crystal	symmetry	system	method	volume [Å³ per atom]	measured
MnTe2	Pa-3	-	GGA-PBEsol	23.2	-
WNbS4	P-6m2	-	rev-vdW-DF2	18.6	-
LiAuTaCl6	R3	at 0.5 GPa	rev-vdW-DF2	22.5	-
β-Si3N4	-	-	PW91	10.7	volume = 10.42 Å³/atom (diffraction)
ordered Cd0.75Zn0.25O	Pm-3m	-	SevenNet-l3i5 (machine-learned potential)	13.0	-
ordered Si3.5Ge0.5C3	R3m	at 3 GPa	rev-vdW-DF2	11.7	-
Ge2Si	P3m1	-	r²SCAN	21.8	-
beta-WB	Cmcm	at 10 GPa	r²SCAN	10.1	WB (I41/amd) at ambient pressure: volume = 10.27 Å³/atom (diffraction)
InGa2BP4	P3m1	ordered, space group P3m1, 30% unlike pairs	GGA-PBE	19.8	-
NiAg3	P4/mmm	-1.5% uniaxial strain parallel to [110]	DFT-LDA	14.6	-
hexagonal close-packed Pd	-	-	DFT-LDA	14.3	Pd (Fm-3m): volume = 14.75 Å³/atom (diffraction)
ordered Hf0.25Zr0.75N	Cmmm	-	vdW-DF-C09	11.8	-
Ti3ZrO8	Amm2	-	GGA-PBE	12.7	-
ordered Ge0.5Si0.5O2	P21	-	SevenNet-0 (machine-learned potential)	16.2	-
Zn3P2	Pn-3m	at 4 GPa	GGA-PBEsol	17.0	Zn3P2 (P42/nmc) at ambient pressure: volume = 18.59 Å³/atom (diffraction)
Mg7V	I4/mmm	ε_biax = -1.2% in the (110) plane	GGA-PBE	21.3	-
Ba2HfNbO6	P4/mmm	-	r²SCAN	14.2	-
NbW2	Fmmm	+0.8% biaxial strain in the (001) plane	GGA-PBE	16.8	-
MoSSe	P63mc	-	MACE-MPA-0+D3(BJ) (machine-learned potential)	18.8	-
MoReS4	P-6m2	-	DFT-LDA	16.6	-
hcp Ir	P63/mmc	-	GGA-PBEsol	14.1	Ir (Fm-3m): volume = 14.15 Å³/atom (diffraction)
YAl3O6	R3	-	MACE-MPA-0 (machine-learned potential)	9.9	-
AlB2-type NbB2	P6/mmm	-2.4% biaxial strain in the (0001) plane	GGA-PBEsol	8.9	-
wurtzite SnC	-	-	GGA-PBE	16.4	-
rock-salt ScN	Fm-3m	-	GGA-PBE	11.5	volume = 10.94 Å³/atom (diffraction)
NaTl-type LiZn	Fd-3m	-	r²SCAN	14.2	volume = 15.14 Å³/atom (diffraction)
CdCl2	R-3m	ε_biax = +3% in the (0001) plane	revPBE+D3(BJ)	25.2	unstrained CdCl2 (R-3m): volume = 24.94 Å³/atom (diffraction)
ordered Sc0.6In0.4N	R-3m	ε_biax = -1.5% in the (0001) plane	GGA-PBEsol	11.5	-
Ti4AlC2Sn	P-6m2	-	PET-OMat-S (machine-learned potential)	14.5	-
NbReSi	P-62m	-	GGA-PBEsol	14.7	-
GeC	Cm	-	GFN1-xTB (tight binding)	12.9	-
AsSb3	Cm	ε_biax = +0.5% in the (100) plane	DFT-LDA	27.6	-